DFT-LDA predicts that ordered Mn3Al0.5Ga0.5C (space group Fm-3m) (ferromagnetically ordered) has a computed band gap of 0.0 eV.
HSE06 hybrid DFT predicts that an isolated sheet of CrFeBr6 has a valence band maximum below the vacuum level of 7.5 eV.
DFT (PBE) predicts that Ni2Pd2Si3Ge (space group Pm) has a mean bond length between the Ni site and its 10 nearest neighbours of 2.612 angstrom.
GFN1-xTB (tight binding) gives 2H-GaP (+2% biaxial strain parallel to (0001)) a volume per atom of 23 A^3/atom. In the lab, unstrained GaP (F-43m) shows a volume of 20.24 Å³/atom (diffraction).
DFT (PBEsol) gives NaPb (space group R-3m) (remark: doubtful) a relative energy vs. the P4/mmm polymorph of 55.73 meV/atom.
HSE06 hybrid DFT predicts that H4FeO2Cl2 (space group C2/m) (+1.5% biaxial strain in the (010) plane, other dimensions held) has a magnetic moment per atom of 0.4 Bohr magnetons per atom. Experimentally, unstrained H4FeO2Cl2 (C2/m) has a saturation moment per atom of 0.4722 μB (in a saturating field, 4 K, static-field magnetization).
DFT (PBEsol) gives Pd2Ge (space group P63/mmc) (at a pressure of 7.5 GPa) a (V − V0)/V0 of -3.740 %.
DFT (PBE) predicts that ordered Hf0.4Zr0.6C (space group R-3m) (+0.5% biaxial strain parallel to (10-10)) has a volume per atom of 13 A^3/atom.
HSE06 hybrid DFT gives LiGaC (space group F-43m) a computed band gap of 1.7 eV.
PET-OMat-S (machine-learned potential) gives MoN (space group P63/mmc) (-3% biaxial strain parallel to (0001)) a volume per atom of 10 A^3/atom. As measured, unstrained MoN (P63mc) has a volume of 10.01 Å³/atom (diffraction).
GFN1-xTB (tight binding) gives W2MoReS8 (space group P3m1) (remark: doubtful: it relaxed to a cell whose proportions differ from the given one's by over 8%) a near-Fermi-level density of states (DOS, window half-width ≈ 0.4 eV) of 0.239 states/eV per atom, a Hill shear modulus of 23.25 GPa, an E_VRH of 61.61 GPa, an elastic tensor component C11 of 154.5 GPa, an elastic tensor component C12 of 64.09 GPa and an elastic tensor component C13 of 13.80 GPa.
DFT (PBE) predicts that TaWSe8 (space group P422) (remark: without LO-TO splitting) has a highest-frequency Γ mode without LO–TO splitting of 219 cm⁻¹.
DFT (PBEsol) gives β-pyrochlore CsOs2O6 (at a pressure of 12 GPa) a near-Fermi-level density of states (DOS, window half-width ≈ 0.4 eV) of 0.549 states/eV per atom.
DFT (PBEsol) gives BaMoP2O8 (space group C2/m) (-1% strain applied along the [001] axis) a magnetic moment per atom of 0.2 Bohr magnetons per atom.
GFN1-xTB (tight binding) gives InGaAlP3 (space group P3m1) (remark: without LO-TO splitting) a highest-frequency Γ mode without LO–TO splitting of 389 cm⁻¹.
r2SCAN meta-GGA gives fcc Al (+2% biaxial strain parallel to (001)) a volume per atom of 16 A^3/atom. Measurements on unstrained Al (Fm-3m) find a volume of 16.60 Å³/atom (diffraction).
r2SCAN meta-GGA gives ordered TiSi0.5Ge0.5 (space group C2/m) (-1% biaxial strain parallel to (001)) (remark: without LO-TO splitting) a highest-frequency Γ mode without LO–TO splitting of 362 cm⁻¹.
DFT (PBE) predicts that CrPtO2 (space group C2/m) (+2% biaxial strain parallel to (010)) has a magnetic moment per atom of 0.0 Bohr magnetons per atom.
r2SCAN meta-GGA gives ZrAl5C6 (space group C2/m) a formation energy from the elements of 0.2 eV per atom.
PET-MAD-S 1.6 (machine-learned potential) predicts that ordered AlP0.5As0.25Sb0.25 (space group Pmm2) (+0.5% strain applied along the [100] axis) has a volume per atom of 23 A^3/atom.
DFT-LDA gives ordered Sn0.25Si0.75 (space group R-3m) a softest optical mode frequency at q = 0 (negative if unstable) of -42.16 cm⁻¹.
DFT (PBE) predicts that InBSb2 (space group P-4m2) (-1% biaxial strain parallel to (001)) has a near-Fermi-level density of states (DOS, window half-width ≈ 0.2 eV) of 0.154 states/eV per atom, an energy relative to the unstrained structure of 1.536 meV/atom and a mean in-plane stress (negative in compression) of -0.941 GPa.
DFT (PBEsol) predicts that VW (space group Cmmm) (-1% biaxial strain parallel to (001)) has a longest W bond length in the first coordination shell of 2.658 angstrom and an out-of-plane strain normal to (001) of 1.080 %.
DFT (PBE) gives HfW2N3 (space group P-3m1) (at 8 GPa) a computed band gap of 0.0 eV.
DFT (PBE) gives Al6P2NAs3 (space group P31m) a formation energy from the elements of -0.6 eV per atom.
PBE+U gives CdCr3O7 (space group R-3) a magnetic moment per atom of 0.5 Bohr magnetons per atom.
MACE-MPA-0 (machine-learned potential) predicts that Zr4CdAlC2 (space group P-6m2) has an incompressibility of 110 GPa.
DFT (PBEsol) gives MnFeCu3Ni3 (space group P-4m2) a crystallographic density Dx of 8.851 g/cm^3, an average nearest-neighbor distance ⟨dNN⟩ of 2.498 angstrom, a cell length a of 3.549 angstrom, a unit-cell parameter c of 7.112 angstrom and a mean bond length between the Cu site and its 12 nearest neighbours of 2.508 angstrom.
MACE-MPA-0 (machine-learned potential) predicts that YMn2Ge2C (space group P4/mmm) (applied [100]–[001] shear of +2.25%) has an energy relative to the unstrained structure of 1.463 meV/atom and a shear stress component of 1.461 GPa.
rVV10 predicts that Hf3VS8 (space group P-3m1) (-1% biaxial strain in the (0001) plane) has a volume per atom of 21 A^3/atom.
DFT (PBEsol) predicts that Zr4CAs4 (space group I4/mmm) (-1.2% biaxial strain in the (001) plane) has a cell length a of 4.583 angstrom, a unit-cell parameter c of 21.95 angstrom, a crystallographic density Dx of 4.872 g/cm^3, an average nearest-neighbor distance ⟨dNN⟩ of 2.500 angstrom, a shortest As–neighbor distance in the first coordination shell of 2.604 angstrom and a longest As bond length in the first coordination shell of 2.821 angstrom.
HSE06@PBE predicts that Nb2O5 (space group Pmmn) has a computed band gap of 4.2 eV. In the lab, Nb2O5 (amorphous) shows a band gap of 3.4 eV.